Computed values

Crystal, Space group, System, Theory, Remark, Result, experiment
monoclinic zirconium titanate, "C2/m, No. 12", ε_biax = -0.75% in the (010) plane, PET-OMat-S (machine-learned potential), without LO-TO splitting, maximum zone-center phonon frequency (no LO-TO splitting) 839 cm-1, "unstrained ZrTiO4 (alloy, Pbcn): highest zone-centre phonon 799 cm⁻¹ (Raman spectroscopy)"
monoclinic Cu₄ClI₃, "Cm, No. 8", applied [001]–[010] shear of +5.4%, GGA-PBE, -, electron band mass 0.16 m_e, -
cubic cesium germanium chloride, "Pm-3m, No. 221", using the CsGeBr₃ cell parameters, CHGNet 0.3.0 (machine-learned potential), -, polycrystalline longitudinal sound velocity 3.418 km/s; polycrystalline transverse sound velocity 1.828 km/s; θ_D^el 185.7 K, -
Bi2InGaO6, P-6m2, -, GGA-PBEsol, -, calculated min. direct gap 1.899 eV, -
Al3As2Sb, Pm, -, PBE+D3(BJ), -, harmonic average of the effective mass of holes over crystal directions 0.215 m_e, -
cubic Ba₂TiSnO₆, "Fm-3m, No. 225", -, GGA-PBE, -, frequency of the lowest Γ-point optical mode (negative values denote imaginary frequencies) 118.6 cm-1; mean electronic dielectric constant ε_∞ 5.355; n_∞ (orientational average) 2.314; birefringence (n_e − n_o) 0.000, -
tetragonal lead titanate, -, ε_biax = +2% in the (001) plane, GGA-PBEsol, -, strain energy per atom 5.459 meV per atom, -
FePdNi2, R3m, -, GGA-PBEsol, -, a-axis length 2.576 Å; cell parameter along the c axis 24.75 Å; ρ 9.796 g/cm^3; avg. NN distance r_NN 2.488 Å, -
cubic GaSb₃N₄, "P-43m, No. 215", -, r²SCAN, without LO-TO splitting, maximum zone-center phonon frequency (no LO-TO splitting) 458 cm-1, -
orthorhombic IrCo₂NiAl₄, "Pmmm, No. 47", ε_biax = -1.5% in the (001) plane, GGA-PBEsol, -, calculated band-gap energy 0.00 eV, -
cubic Tm₄CdHgS₈, "F-43m, No. 216", -, MACE-MPA-0 (machine-learned potential), -, average volume per atom 25.3 Å3/atom, -
orthorhombic WCr₃O₈, "Cmmm, No. 65", -, r²SCAN, -, net magnetic moment μ 0.67 μB per atom, -